Calculated properties

According to DFT (r2SCAN), tetragonal PbGe13 (No. 119) has a volume of 24 Å³/atom.

According to SCAN+rVV10, LaMgPd2Zn (I-4m2) has a density of states within about 0.2 eV of the Fermi level of 0.457 states/eV per atom.

At the optPBE-vdW level, PoTeSe4 (C2) shows a volume of 30 Å³/atom.

At the DFT (PBEsol) level, orthorhombic Hf3GeC (No. 63) shows a bulk modulus of 168 GPa.

According to PET-OMAD-S (machine-learned potential), rhombohedral Cu3Si2 (No. 166) has a volume of 12 Å³/atom.

According to DFT (LDA), rhombohedral CaCdZn2Te4 (No. 160) has a mean electron effective mass of 0.09 m_e.

According to N12, tetragonal Sc2ZrZnN (No. 123) has a formation energy of -0.9 eV/atom.

According to DFT (PBEsol), orthorhombic Mo3Ir2Cu3 (No. 38) has a bulk modulus of 246 GPa.

According to DFT (r2SCAN), hexagonal Cs3AuO (No. 194) has a theoretical band gap of 1.7 eV.

At the DFT (LDA) level, trigonal HfZrPtSe6 (No. 156) (-1% biaxial strain parallel to (0001)) shows a volume of 22 Å³/atom.

According to rVV10, trigonal As2Se3 (No. 164) (+1.6% biaxial strain parallel to (0001)) has a volume of 25 Å³/atom. Measurements on unstrained As2Se3 (P21/c) find a volume of 25.62 Å³/atom (diffraction).

At the r²SCAN+D4 level, tetragonal CdAg (No. 129) (remark: doubtful: it includes the strain energy of another functional's geometry) shows a formation energy of 0.0 eV/atom. As measured, CdAg (Pm-3m) has a formation enthalpy of -10.9 kJ/mol (298 K).

At the rSCAN level, hexagonal Mg3BN3 (No. 176) shows a formation energy of -1.1 eV/atom.

At the SevenNet-l3i5 (machine-learned potential) level, monoclinic PbN3Cl (No. 11) (+2.4% uniaxial strain parallel to [001]) (remark: doubtful: it relaxed to a cell whose proportions differ from the given one's by over 8%) shows a volume of 19 Å³/atom.

According to DFT (r2SCAN), orthorhombic Ir6Zn3Zr2Al (No. 71) has a density of 14.48 g/cm³, a mean distance to the nearest neighbour of 2.618 Å, a lattice constant a of 4.387 Å, a lattice constant b of 6.230 Å, a lattice constant c of 13.08 Å and a mean distance from Al to its 8 nearest neighbours of 2.587 Å.

At the DFT (PBEsol) level, tetragonal LiAgGa2Te4 (No. 82) (+2.4% uniaxial strain parallel to [110]) shows a volume of 30 Å³/atom.

According to PET-OMAD-S (machine-learned potential), rock-salt InSe (No. 225) (+1.5% biaxial strain parallel to (001)) (remark: without LO-TO splitting) has a highest zone-center phonon frequency of 118 cm-1. Experimentally, unstrained InSe (gamma (layered), R3m) has a highest zone-centre phonon of 227 cm⁻¹ (Raman).

According to PBEsol+DMFT, NbS2H (R3m) has a largest lasting moment of a d shell in the paramagnet of 0.000 μB and a largest instantaneous moment of a d shell of 1.644 μB.

According to hybrid DFT (HSE06), hexagonal IrCuAl2 (No. 186) has a theoretical band gap of 0.0 eV.

At the PET-MAD-S 1.6 (machine-learned potential) level, trigonal Zr3TiIn2C2 (No. 156) shows a bulk modulus of 101 GPa.

According to DFT (PBEsol), monoclinic ScWN3 (No. 6) has a bulk modulus of 155 GPa.

According to r²SCAN+SOC, tetragonal Ti3Mo3C4N2 (No. 99) (with the lattice vectors of Ti3Ta3C4N2) has a density of states within about 0.4 eV of the Fermi level of 0.490 states/eV per atom.

According to DFT (PBEsol), hexagonal Cu2Zn4AlSi (No. 187) has a lowest optical phonon at the zone centre (negative if imaginary) of 47.45 cm⁻¹.

At the r²SCAN+D3(BJ) level, trigonal HfNb2Se6 (No. 162) shows a density of 6.770 g/cm³, a mean distance to the nearest neighbour of 2.614 Å, a lattice constant a of 6.179 Å, a lattice constant c of 6.218 Å and a mean distance from the Se site to its 3 nearest neighbours of 2.621 Å.